Computed values

Calculations on LaZrSi3 (space group P63/mmc, no. 194) with PBEsol yield a cell volume per atom of 20.5 Å³ per atom.

Calculations on NaLi2P (space group R3m, no. 160) with M11 yield a calculated lowest direct band-gap energy E_dir of 5.073 eV.

Calculations on ordered Ge0.25Si0.75O2 (space group Pmmm, no. 47) with r²SCAN yield a G_VRH of 203.5 GPa, a polycrystalline Young's modulus (Hill) of 496.9 GPa, a polycrystalline Poisson's ratio ν (Hill average) of 0.221, a speed of sound (longitudinal, polycrystalline) of 10.86 km s⁻¹ and a speed of sound (shear waves, polycrystal) of 6.498 km s⁻¹.

Calculations on ZrAuZn4 (space group P6/mmm, no. 191) (+1.6% biaxial strain in the (11-20) plane, other dimensions held) with HSE06 yield an electronic DOS in a window of about ±0.2 eV centered on the Fermi energy of 0.365 states/eV per atom, an E_strained − E_unstrained of 6.277 meV per atom and an average in-plane stress (σ_xx + σ_yy)/2 (tensile > 0) of 3.664 GPa.

Calculations on Ti2CuAl3 (space group R-3m, no. 166) with HSE06 yield a net magnetic moment μ of 0.33 μ_B/atom.

With LDA, we obtain for La3MgN (space group P4/mmm, no. 123) a cell volume per atom of 26.0 Å³ per atom.

With r²SCAN, we obtain for BaWS4 (space group I41/amd, no. 141) a lowest zone-center optical phonon frequency (negative if imaginary) of -35.67 cm-1, a relative permittivity ε_r (electronic contribution, averaged over directions) of 4.311 and a static refractive index n(0) averaged over directions of 2.076.

Measurements on unstrained YN (Fm-3m) find a band gap of 1.5 eV. Calculations on YN (space group P63/mmc, no. 194) (+4.5% shear strain between [1-100] and [11-20]) with TASK yield a calculated E_g of 1.71 eV.

With r²SCAN, we obtain for LaYSc2Au4Al4 (space group C2/m, no. 12) a lowest zone-center optical phonon frequency (negative if imaginary) of 61.82 cm-1.

Experiment gives AlN (P63mc) a volume of 10.43 Å³/atom (diffraction). With optB88-vdW, we obtain for AlN (space group F-43m) a cell volume per atom of 10.8 Å³ per atom.

With TM, we obtain for zincblende Sn0.5Ge0.5 (+4.5% biaxial strain in the (001) plane, other dimensions held) an electronic DOS in a window of about ±0.2 eV centered on the Fermi energy of 0.063 states/eV per atom, an E_strained − E_unstrained of 39.17 meV per atom and an average in-plane stress (σ_xx + σ_yy)/2 (tensile > 0) of 4.595 GPa.

In the lab, Ga0.25Al0.75N (alloy, wurtzite, P63mc) shows a band gap of 5.25 eV (film, 300 K, deep-UV photoluminescence). With HSE06, we obtain for ordered Ga0.25Al0.75N (space group P-43m, no. 215) (+1.5% biaxial strain in the (001) plane) a calculated lowest direct band-gap energy E_dir of 4.460 eV.

Experiment gives unstrained BAs (F-43m) a volume of 13.63 Å³/atom (diffraction). With LDA, we obtain for cubic BAs (+1% biaxial strain in the (110) plane) a cell volume per atom of 13.5 Å³ per atom.

With HSE06, we obtain for Cd3Zn2STe4 (space group Cm, no. 8) (-1.2% biaxial strain in the (010) plane) a calculated E_g of 1.73 eV.

With PET-OMat-S (machine-learned potential), we obtain for m-HfO2 (+2% biaxial strain in the (010) plane) an E_strained − E_unstrained of 8.827 meV per atom and an average in-plane stress (σ_xx + σ_yy)/2 (tensile > 0) of 6.146 GPa.

Calculations on LaPt2ZnSi2 (space group P-3m1) with r²SCAN yield a phonon-limited basal-plane resistivity at 300 K of 35.00 uOhm cm, a c-axis electron-phonon resistivity at 300 K of 80.28 uOhm cm, a λ_e-ph of 1.044 and an average distance an electron travels between collisions at 300 K of 3.450 nm.

Calculations on MgIr3 (space group Imm2) with LDA yield an electronic DOS in a window of about ±0.4 eV centered on the Fermi energy of 0.559 states/eV per atom.

With MACE-MPA-0 (machine-learned potential), we obtain for CoAu3 (space group P4/mmm) (remark: not the ground state; without LO-TO splitting) a top zone-centre optical mode of 182 cm-1.

Calculations on SrCoS2O8 (space group C2/m, no. 12) with MGGAC yield a calculated E_g of 2.29 eV.

With PBEsol, we obtain for Ti4SiGe3Te4 (space group I-42m) a cell volume per atom of 18.8 Å³ per atom.

With OFR2, we obtain for PtIn (space group P63/mmc, no. 194) an electronic DOS in a window of about ±0.2 eV centered on the Fermi energy of 0.329 states/eV per atom and a mean carrier speed at the Fermi energy of 8.764 10⁵ m/s.

With r²SCAN, we obtain for Mn2WSi (space group Ama2, no. 40) (remark: doubtful: a missing or small moment may come from starting with too little spin, or none) a ΔE_f of 0.05 eV atom⁻¹.

Calculations on W4Ni3 (space group P6/mmm, no. 191) (on the lattice of Ta4Ni3) with HSEsol+SOC yield an electronic DOS in a window of about ±0.2 eV centered on the Fermi energy of 0.591 states/eV per atom.

Calculations on ZnAl2Se4 (space group P-42m, no. 111) with PET-OMAD-S (machine-learned potential) yield a lattice thermal conductivity at 300 K, averaged over x, y and z of 9.415 W/m·K, a phonon thermal conductivity κ_ph in the plane normal to c at 300 K of 10.36 W/m·K, a lattice thermal conductivity in the c direction at 300 K of 7.526 W/m·K and a κ_l,avg (300 K, no isotope scattering) of 9.861 W/m·K.

Calculations on L12 ZnPt3 (space group Pm-3m, no. 221) (on the lattice of MnPt3) with r²SCAN (remark: without LO-TO splitting) yield a top zone-centre optical mode of 188 cm-1.

Calculations on ZrAl2Si (space group I4/mmm, no. 139) with r²SCAN yield a cell volume per atom of 16.7 Å³ per atom.

Calculations on CO2 (space group Pnma) with HSE06+D3 yield a calculated E_g of 8.37 eV.

Calculations on ordered Sn0.5Ge0.5Se2 (space group C2/m, no. 12) (-1.5% biaxial strain in the (100) plane) with PET-OMAD-S+D3(BJ) (machine-learned potential) yield a cell volume per atom of 21.8 Å³ per atom.

With SevenNet-0 (machine-learned potential), we obtain for chalcopyrite MgSiP2 (space group I-42d, no. 122) (-2% uniaxial strain along [110]) an E_strained − E_unstrained of 1.824 meV per atom and a σ_uniaxial (tensile > 0) of -1.348 GPa.

With MS-B86bl, we obtain for TaW2ReP4 (space group C2) an electronic DOS in a window of about ±0.2 eV centered on the Fermi energy of 0.413 states/eV per atom.

With PET-MAD-S 1.6 (machine-learned potential), we obtain for Cd2ZnSeTe2 (space group I-4m2, no. 119) (remark: without LO-TO splitting) a top zone-centre optical mode of 188 cm-1.

With PBEsol, we obtain for Ba4AsBr4Cl (space group Immm) a conduction-band effective mass of 0.47 mₑ.